Simulation summary

crystal; symmetry; system; theory; remark; result; experimental value
CoCu2Al; R-3m; -; EAM (force field); -; bulk elastic modulus 85 GPa; -
Ge2SeTe; Cm; -; r²SCAN; doubtful; conduction-band effective mass 0.21 m_0; -
CdHgSTe; P3m1; -; Stillinger-Weber (force field); -; "G_VRH 20.66 GPa; Hill Young's modulus EH 54.62 GPa; elastic modulus C11 78.81 GPa; elastic modulus C12 39.49 GPa; elastic modulus C13 34.37 GPa; elastic modulus C33 85.61 GPa"; -
hcp Au; -; +1% biaxial strain parallel to (11-20); optB88-vdW; without LO-TO splitting; highest-frequency Γ mode without LO–TO splitting 143 cm⁻¹; -
Pb2SnTe4; Ama2; -; GGA-PBE; -; heat of formation -0.24 eV/atom; -
LaBi2FeO6; R3; -; LDA+U; -; largest local spin magnetic moment μ_spin 4.137 Bohr magnetons; -
Na3BN2; P21/c; +1.6% biaxial strain parallel to (100); AM05; -; conduction-band effective mass 0.46 m_0; -
CePd2Si2; I4/mmm; -2.4% biaxial strain in the (001) plane; GGA-PBEsol; -; "total DOS at the Fermi energy 1.206 states/eV per atom; energy relative to the unstrained structure 10.85 meV/atom; direction-averaged in-plane stress σip (positive for tension) -4.258 GPa"; -
BiSb3Se2Te4; R3m; -; rev-vdW-DF2; -; volume per atom 31.2 A^3/atom; -
Ge2Zn3As2O2; I4/mmm; -; r²SCAN; -; volume per atom 15.7 A^3/atom; -
TaNbRu2; P4/mmm; -; optB88-vdW; -; "electronic density of states near the Fermi level (within about 0.2 eV) 0.915 states/eV per atom; Fermi velocity averaged over the Fermi surface 3.810 10⁵ m/s"; -
CoAl; R-3m; +1% biaxial strain parallel to (0001); GGA-PBEsol; -; "length of lattice vector a 2.709 angstrom; cell length c 11.44 angstrom; ρ 5.886 g/cm³; mean nearest-neighbour distance 2.466 angstrom; smallest first-neighbour distance of aluminum 2.466 angstrom; d_max from Al to its first coordination shell 2.709 angstrom"; unstrained CoAl (B2, Pm-3m): density 6.14 g/cm³ (from lattice parameters)
2H-AlP; -; 4 GPa; GGA-PBEsol; -; calculated bandgap energy 1.78 eV; AlP (cubic, F-43m) at ambient pressure: band gap 2.42 eV
SnP3; R-3m; -; GGA-PBE; -; volume per atom 21.6 A^3/atom; volume 20.65 Å³/atom (diffraction)
ScGa3C3; P63/mmc; -; PET-OMat-S (machine-learned potential); -; elastic modulus C44 98.21 GPa; -
NbMnCo3Cu3; P-4m2; -; GGA-PBE; doubtful: it includes the strain energy of another functional's geometry; heat of formation 0.06 eV/atom; -